MACE-MPA-0 (machine-learned potential) run on Sc2AlP3 (P-6m2) finished: volume = 18.2 Å³ per atom
PBE+D3(BJ) run on Bi2Te3-type In2Te3, +1.2% biaxial strain in the (0001) plane finished: volume = 30.3 Å³ per atom; vs observed: unstrained In2Te3 (F-43m): volume = 35.18 Å³/atom (diffraction)
DFT-LDA run on Ge2SbGaTe5 (P3m1, #156), -1.6% biaxial strain in the (0001) plane finished: volume = 26.0 Å³ per atom
PW91 run on NbBi (I41md), +1.6% biaxial strain in the (001) plane finished: volume = 23.6 Å³ per atom
EAM (force field) run on Co-Fe compound CoFe (Cmmm, #65), at 6 GPa finished: volume = 11.0 Å³ per atom; vs observed: CoFe (Pm-3m) at ambient pressure: volume = 11.66 Å³/atom (diffraction)
DFT (PBE) run on HfNb3 (P4/mmm) finished: volume = 19.2 Å³ per atom
rev-vdW-DF2 run on TaWN2 (Pmm2), -1.5% biaxial strain in the (100) plane finished: volume = 10.2 Å³ per atom
DFT (PBEsol) run on aluminum tantalum oxide (AlTaO4) (Cmc2_1, #36), +0.75% biaxial strain in the (001) plane finished: volume = 11.9 Å³ per atom; vs observed: unstrained AlTaO4 (C2/m): volume = 11.73 Å³/atom (diffraction)
DFT (PBEsol) run on CsPbBrCl2 perovskite (P4/mmm, #123) finished: volume = 37.1 Å³ per atom
SevenNet-l3i5 (machine-learned potential) run on TiSiO4 (F-43m, #216) finished: volume = 21.0 Å³ per atom
MACE-MPA-0 (machine-learned potential) run on lanthanum cobalt titanium oxide (La2CoTiO6) (P4/mmm, #123) finished: volume = 12.3 Å³ per atom
DFT (PBE) run on Zr6Ni16Si7 (Fm-3m) finished: volume = 12.9 Å³ per atom
r2SCAN meta-GGA run on Ca2In2O5 (C2/c) finished: volume = 13.7 Å³ per atom
DFT (PBE) run on La-Pt-In compound LaPtIn (P-62m, #189) finished: volume = 24.3 Å³ per atom
PET-OMat-S (machine-learned potential) run on Co2SiO4 (Fd-3m, #227), at 12 GPa finished: volume = 9.3 Å³ per atom; vs observed: Co2SiO4 (Pnma) at ambient pressure: volume = 10.56 Å³/atom (diffraction)
r2SCAN meta-GGA run on potassium tantalum bismuth oxide (K3TaBi2O9) (P4/mmm, #123) finished: volume = 13.9 Å³ per atom
DFT (PBE) run on M-type LuTaO4 (C2/c, #15), at 5 GPa finished: volume = 11.9 Å³ per atom; vs observed: LuTaO4 (P2/c) at ambient pressure: volume = 11.92 Å³/atom (diffraction)
rev-vdW-DF2 run on SiC (P-6m2, #187), +1.2% biaxial strain in the (0001) plane finished: volume = 14.1 Å³ per atom; vs observed: unstrained SiC (R3m): volume = 10.33 Å³/atom (diffraction)
MACE-MPA-0 (machine-learned potential) run on Ta2WGeSi4 (Pmm2, #25) finished: volume = 15.4 Å³ per atom
PET-OMat-S+D3(BJ) (machine-learned potential) run on W3MoSe4Te4 (Pmm2, #25), +3% biaxial strain in the (010) plane finished: volume = 23.4 Å³ per atom
PBE+D3(BJ) run on W4SeS7 (Cm), -1.6% biaxial strain in the (100) plane finished: volume = 17.3 Å³ per atom
PET-MAD-S 1.6 (machine-learned potential) run on AlPO4 (I-4, #82), +1% biaxial strain in the (001) plane finished: volume = 15.7 Å³ per atom; vs observed: unstrained AlPO4 (I-4): volume = 12.94 Å³/atom (diffraction)
PET-MAD-S 1.6 (machine-learned potential) run on lanthanum scandium sulfide (LaScS3) (Pnma, #62), -0.75% biaxial strain in the (010) plane finished: volume = 22.8 Å³ per atom
MACE-MPA-0 (machine-learned potential) run on Ni-Ag-Al compound NiAgAl2 (R3m, #160), -3% biaxial strain in the (0001) plane finished: volume = 14.5 Å³ per atom